First-principles data

Experimentally, ZrAl3 (I4/mmm) has a volume of 17.28 Å³/atom (diffraction). When D023 ZrAl$_3$ is calculated with DFT (r2SCAN), the volume is 17.2 Å³ per atom. Experimentally, NbIr (P4/mmm) has a = 2.848, c = 3.859 Å (diffraction). When L10 NbIr is calculated with DFT (r2SCAN), the lattice constant a is 2.861 Å and the lattice constant c is 3.869 Å. When Na$_2$Be$_4$(B$_2$O$_5$)(BO$_3$)$_2$ (P1) (r2SCAN-optimized structure) is calculated with HSE06 with spin-orbit coupling, the calculated least direct gap is 6.86 eV. As measured, NaBr (Fm-3m) has a C44 of 9.7 GPa (rock-salt, single crystal, 293 K). When NaCl-type NaBr is calculated with r2SCAN0, the elastic constant C33 is 47.0 GPa, the elastic constant C44 is 11.0 GPa and the elastic constant C66 is 11.0 GPa. When B$_4$C (Cm) is calculated with DFT (r2SCAN), the lattice constant a is 8.756 Å, the lattice constant b is 5.595 Å, the lattice constant c is 5.048 Å and the cell angle β is 118.83 degrees. When Cr$_2$GaC (P6$_3$/mmc) is calculated with revPBE (remark: in its own antiferromagnetic order), the net moment is 0.00 μB per atom. In experiments on CaZrO3 (Pnma), a = 4.02 Å (perovskite, on the paper's own axes). When orthorhombic CaZrO$_3$ is calculated with RPBE, the lattice constant a is 5.846 Å, the lattice constant b is 8.143 Å and the lattice constant c is 5.668 Å. In the lab, TlBr (Pm-3m) shows a zone-centre TO phonon of 43 cm⁻¹ (infrared reflectivity oscillator fit). When B2 TlBr is calculated with PET-OMAD, harmonic, on a structure that the potential relaxed and DFT didn't (remark: without LO-TO splitting), the top optical phonon is 39 cm⁻¹. Experiment gives LaB6 (Pm-3m) a = 4.16 Å (CaB6 type (D21)). When LaB$_6$ (Pm-3m) is calculated with optB86b-vdW, the lattice constant a is 4.149 Å. When Tl$_2$SeO$_4$ (Pnma) is calculated with DFT (LDA) (remark: it relaxed far from the starting structure), the bulk modulus is 39 GPa. As measured, SrIn2O4 (Pnma) has a = 9.809, b = 3.265, c = 11.449 Å (diffraction, on the paper's own axes). We ran optB86b-vdW on calcium ferrite-type SrIn$_2$O$_4$ and found that its lattice constant a is 9.864 Å, its lattice constant b is 3.295 Å and its lattice constant c is 11.552 Å. When Rh$_2$Si (Pnma) is calculated with r2SCAN-L, the volume is 13.4 Å³ per atom.